Within r2SCAN, a nanosheet of S4 Se2 W3 (under an in-plane biaxial strain of -1.2%) is found to have a mean nearest-neighbor separation of 2.428 Å, a thickness between the outermost atoms of 3.314 Å, a d_min(W–first shell) of 2.391 Å and a longest W–neighbour distance in the first coordination sphere of 2.528 Å.
Within PBEsol, NaTiO2 [R-3m] (on the lattice of NaScO2) is found to have an electronic density of states near the Fermi level (within about 0.2 eV) of 0.374 states/eV per atom, a mean carrier speed at the Fermi energy of 1.619 10⁵ m/s, an electron spin polarization in an energy window around EF of 90.94 % and a largest local spin magnetic moment μ_spin of 0.836 μ_B.
MgHgO2 [P3m1] was studied in PBEsol, where its E_form equals -1.6 eV atom⁻¹.
Within WC, Cs4 O6 S1 W1 [P3] is found to have a calculated lowest direct bandgap of 2.337 eV.
Ag1 Cu1 O6 Ta2 [R32] (+1% uniaxial deformation along [0001]) was studied in r2SCAN (remark: doubtful: it includes the strain energy of another functional's geometry), where its strain energy per atom equals 1.207 meV/atom.
Within BLYP, Al5 Ni1 Rh4 [P4/m] is found to have an electronic density of states near the Fermi level (within about 0.2 eV) of 0.410 states/eV per atom.
silicon diselenide [P6_222] was studied in PBEsol, where its E_form equals -0.2 eV atom⁻¹. Measurements on SiSe2 (Ibam) find a formation enthalpy of -180 kJ/mol, or -0.61 eV/atom (298 K, thermochemical tables).
Ag1 F4 Sc1 [R-3m] was studied in PBE, where its cell parameter a equals 3.782 Å, its lattice parameter c equals 19.86 Å, its ρ_calc equals 4.635 g/cm3 and its mean nearest-neighbor separation equals 2.173 Å.
Within PBE, Ag5 Ba1 [P6/mmm] is found to have an electronic density of states near the Fermi level (within about 0.2 eV) of 0.434 states/eV per atom.
Within PET-OMat-S (machine-learned potential), K1 S2 Sn1 [R-3m] (+1% uniaxial deformation along [0001]) is found to have a volume per atom of 26 Å3/atom. Experimentally, unstrained K1 S2 Sn1 (R-3m) has a volume of 24.89 Å³/atom (diffraction).
Within optB88-vdW, zinc-blende SiGe [F-43m] is found to have a K0 of 71 GPa.
Within PBEsol, InAl2As3 [P3m1] is found to have a volume per atom of 25 Å3/atom.
Within PBEsol, Ca2TiCoO6 [P4/mmm] is found to have an E_form of -2.5 eV atom⁻¹.
Within PBEsol, Cd4 Sc1 [I4/m] (-3% uniaxial deformation along [001]) is found to have a volume per atom of 20 Å3/atom.
Within PBE0, SnGe3Se4 [Cm] (+6.75% shear strain between [001] and [010]) is found to have a calculated lowest direct bandgap of 0.976 eV.
Bh-ordered CoPt (at the lattice parameters of CoAg) was studied in PBEsol, where its net magnetization equals 1.1 μB/atom. Measurements on unstrained CoPt (CuAu type, P4/mmm) find a saturation moment per atom of 1 μB (0 K, ordered state).
Hf1 N5 Nb2 Ti2 [R3m] (-3% uniaxial deformation along [11-20]) was studied in SevenNet-0 (machine-learned potential), where its strain energy per atom equals 5.370 meV/atom and its axial stress under uniaxial loading (tensile positive) equals -5.299 GPa.
Within vdW-DF-cx, Hf2TiN3 [P-3m1] (-4.5% biaxial strain in the (0001) plane, other dimensions held) is found to have a calculated band gap Eg of 0.0 eV.
Ga8Te3Se3S2 [P3m1] was studied in HSE06@PBE, where its calculated lowest direct bandgap equals 0.823 eV.
As2 Na1 Sn2 [R-3m] was studied in rSCAN, where its electronic density of states near the Fermi level (within about 0.2 eV) equals 0.291 states/eV per atom.
Hf4TaC5 [R-3m] (+1% biaxial strain in the (10-10) plane) was studied in PET-OMAD-S (machine-learned potential), where its strain energy per atom equals 3.537 meV/atom and its average in-plane stress (σxx + σyy)/2 (tensile > 0) equals 4.747 GPa.
Within WC, iridium is found to have a volume per atom of 14 Å3/atom. Measurements on Ir (Fm-3m) find a volume of 14.15 Å³/atom (diffraction).
Re1 S2 Se2 V1 [P-6m2] was studied in r2SCAN (remark: doubtful: it includes the strain energy of another functional's geometry), where its E_form equals -0.6 eV atom⁻¹.
Co3 Ru1 Si8 [C2/m] (under an applied pressure of 1.5 GPa) was studied in AM05, where its electronic density of states near the Fermi level (within about 0.4 eV) equals 0.399 states/eV per atom.